fcc Ca, under 6 GPa pressure
functional: PBEsol
Poisson's ratio from the Hill-averaged bulk and shear moduli: 0.363
measured: Ca (fcc, Fm-3m) at ambient pressure: Poisson's ratio 0.31 (polycrystal, derived from measured elastic moduli)

cubic ordered MoGe₀.₅Si₀.₅ (No. 225)
functional: PBE
N(E) within ~0.2 eV of EF: 1.138 states/eV per atom
mean Fermi speed: 4.420 10⁵ m/s

cubic Zr₃Al (No. 221), under 4 GPa pressure
functional: PBE
V/N: 20.3 Å³ per atom
measured: Zr3Al (Pm-3m) at ambient pressure: volume 21.18 Å³/atom (diffraction)

cubic Ru₄AlSi₃ (No. 229)
functional: PET-OMAD-S (machine-learned potential)
remark: doubtful: the cell and its end members may not have kept one structure
mixing energy relative to RuAl and RuSi in the Pm3̄m structure: -54.34 meV atom⁻¹

GaBAs2 (P-4m2), +1% biaxial strain in the (001) plane
functional: PBEsol0
theoretical Eg: 1.70 eV

GaP, -2% isotropic strain within the (111) plane
functional: PBEsol on HSE06 bands + spin-orbit coupling
directionally averaged electron mobility at room temperature: 213.5 cm²/(V s)
directionally averaged electron mobility in the plane of the applied strain at room temperature: 163.9 cm²/(V s)
electron mobility μ⊥ (perpendicular to the strained plane, T = 300 K): 312.6 cm²/(V s)
one-third of the trace of the hole mobility tensor at room temperature: 358.7 cm²/(V s)
mean in-plane hole mobility at room temperature (plane of strain): 464.6 cm²/(V s)
300 K hole mobility in the direction normal to the strained plane: 146.9 cm²/(V s)
measured: unstrained GaP (F-43m): electron mobility 150 cm²/(V s) (298 K); unstrained GaP (sphalerite, F-43m): hole mobility 150 cm²/(V s) (293 K)

cubic ReO₃ (No. 221)
functional: rev-vdW-DF2
mean Fermi speed: 8.357 10⁵ m/s
orientationally averaged unscreened plasma frequency: 5.604 eV
direction-averaged ρλ: 13.31 10⁻¹⁶ Ω m²
measured: plasma energy 5.5 eV (by Drude analysis of optical data, on a bulk sample)

beta-Li₃N
functional: PBEsol+SOC
electron effective mass m*: 0.33 m_0

rock-salt HfN
functional: PBEsol
remark: without LO-TO splitting
highest optical phonon frequency at Γ: 504 1/cm

tetragonal WMoN (No. 109)
functional: PBEsol
N(E) within ~0.2 eV of EF: 0.635 states/eV per atom
orientationally averaged unscreened plasma frequency: 5.277 eV
basal-plane Drude plasma energy ħω_p: 5.415 eV
c-axis unscreened plasma energy: 4.988 eV
direction-averaged ρλ: 8.346 10⁻¹⁶ Ω m²
bulk resistivity × MFP, basal plane: 7.968 10⁻¹⁶ Ω m²

cubic CsCdCl3 (Pm-3m)
functional: PBEsol
remark: doubtful
directional harmonic mean hole mass ⟨1/mh*⟩⁻¹: 0.572 m_0

β-La
functional: PBEsol
N(E) within ~0.4 eV of EF: 1.622 states/eV per atom
maximum zone-centre phonon frequency ω_max of the modelled cell: 101.5 1/cm